DFT results

| Compound | Space group | Case | Functional | Remark | Result | lab value |
|---|---|---|---|---|---|---|
| BaGaNbO5 | C2/c | - | r2SCAN | - | volume per atom 14 A^3/atom | - |
| orthorhombic B₃As₂Sb | Imm2, #44 | ε_biax = -1.2% in the (010) plane | r2SCAN | without LO-TO splitting | highest optical phonon frequency at Γ 703 1/cm | - |
| trigonal Sb₂O₃ | P31c, #159 | - | PET-OMat-S+D3(BJ) (machine-learned potential) | - | volume per atom 15 A^3/atom | Sb2O3 (Fd-3m): volume 17.10 Å³/atom (diffraction) |
| trigonal Zr₂SSe₃ | P-3m1, #164 | - | rVV10 | - | c13 11.26 GPa; c33 43.11 GPa; c44 10.68 GPa; Poisson's ratio (Voigt–Reuss–Hill average) 0.238 | - |
| cubic MoCd₄ | Im-3m, #229 | - | LDA | - | net spin moment 0.4 μB/atom | - |
| hexagonal TiNb₂ | P6₃/mmc, #194 | - | MS-PBEl | doubtful: the cell and its end members may not have kept one structure | mixing energy relative to Ti and Nb in the P6/mmm structure 4.660 meV per atom | - |
| tetragonal Ag₂PS₄ | I-42m, #121 | - | LDA | - | computed band-gap energy 0.0 eV | - |
| monoclinic MgCd₂BeSSe₃ | Pm, #6 | - | r2SCAN | - | formation energy -0.9 eV/atom | - |
| HfRhPdSn | F-43m | - | SevenNet-0 (machine-learned potential) | - | formation energy -0.7 eV/atom | - |
| monoclinic HgAlSBr | Cm, #8 | - | PBEsol | doubtful | CBM effective mass 0.31 m_e | - |
| tetragonal CaAl₂Cu₄ | I4/mmm, #139 | - | PBEsol | - | K_0 103 GPa | - |
| cubic NbMn | Pm-3m, #221 | - | PBEsol | - | DOS within ~0.2 eV of E_F 0.339 states/eV per atom; Fermi velocity averaged over the Fermi surface 6.423 10⁵ m/s; isotropic shear modulus μ (Hill approximation) 95.18 GPa; E_Hill 252.1 GPa; c11 451.8 GPa; c12 132.9 GPa | - |
| cubic InNbCu₄ | F-43m, #216 | - | r2SCAN | without LO-TO splitting | highest optical phonon frequency at Γ 319 1/cm | - |
| orthorhombic IrAl₇ | Pmmm, #47 | - | PET-OMAD-S (machine-learned potential) | - | isotropic shear modulus μ (Hill approximation) 47.51 GPa; E_Hill 124.0 GPa; Poisson's ratio (Voigt–Reuss–Hill average) 0.305; aggregate compressional wave velocity V_P 5.718 km/s; polycrystalline transverse sound velocity 3.027 km/s; Debye temperature from elastic wave velocities 406.1 K | - |
| rhombohedral Ga₇P₂As₂Sb₃ | R3m, #160 | lattice parameters set to In₇P₂As₂Sb₃ values | r2SCAN | - | lowest q = 0 optical phonon frequency ν_opt (minus sign if imaginary) 29.73 1/cm | - |
| cubic Ba₂CuIn | Fm-3m, #225 | - | PET-OMAD-S (machine-learned potential) | - | formation energy -0.1 eV/atom | - |
| Na3TeF | Pm-3m | -2.4% biaxial strain in the (001) plane, other dimensions held | HSE12+SOC | - | computed band-gap energy 3.6 eV | - |
| monoclinic Na₂SnZrS₄ | P2/m, #10 | - | PBEsol | - | volume per atom 21 A^3/atom | - |
| rhombohedral Sn₃TeSe₈ | R-3m, #166 | sheared by +0.75% between the [11-20] and [0001] axes | optB88-vdW | - | computed band-gap energy 0.0 eV | - |
| hexagonal Rb₂AgAuTe₂ | P-6m2, #187 | - | LAK | - | formation energy -0.8 eV/atom | - |
| FeRhPt4 | Amm2 | - | r2SCAN | - | net spin moment 1.0 μB/atom | - |
| hexagonal ZrOsGe | P-62m, #189 | - | SevenNet-l3i5 (machine-learned potential) | - | formation energy -0.6 eV/atom | - |
| orthorhombic ZrSi₂CGe₂ | Imm2, #44 | - | HISS | - | volume per atom 19 A^3/atom | - |
| tetragonal NiCuAl₂ | P4/mmm, #123 | - | r2SCAN | - | volume per atom 12 A^3/atom | - |
| tetragonal Zn₈SeTe₇ | P-42m, #111 | - | PET-MAD-S 1.6 (machine-learned potential) | - | c44 32.75 GPa; Poisson's ratio (Voigt–Reuss–Hill average) 0.285; aggregate compressional wave velocity V_P 3.801 km/s; polycrystalline transverse sound velocity 2.084 km/s; Debye temperature from elastic wave velocities 228.5 K | - |
| CaLa2AgAl3Ge2 | Amm2 | - | PBEsol | - | resistivity ρ at 300 K 88 μΩ·cm | - |
| rock-salt MgSe | Fm-3m, #225 | ε_biax = +1.5% in the (110) plane | SCAN | - | volume per atom 21 A^3/atom | - |
| zinc-blende SiGe | F-43m | +2.4% biaxial strain in the (111) plane | HSE06 | - | computed band-gap energy 1.0 eV | Si0.5Ge0.5 (alloy, amorphous): optical gap 1.43 eV (film, hydrogenated a-Si,Ge:H, about 50 at.% Ge, magnetron sputtered, Tauc plot) |
| Ga4Al2P3As3 | P-4m2 | +3% uniaxial strain along [100] | PET-OMat-S (machine-learned potential) | - | volume per atom 23 A^3/atom | - |
| tetragonal Cu₂GaBSe₄ | I-4, #82 | - | PET-MAD-S 1.6 (machine-learned potential) | - | volume per atom 19 A^3/atom | - |
| InScN2 | I-42d | on the lattice of InGaN2 | HSE06 | - | computed smallest valence-to-conduction band gap at the same k-point 3.989 eV | - |
| Fr4ZnAs2 | R-3m | - | PBEsol | - | lowest q = 0 optical phonon frequency ν_opt (minus sign if imaginary) 24.06 1/cm | - |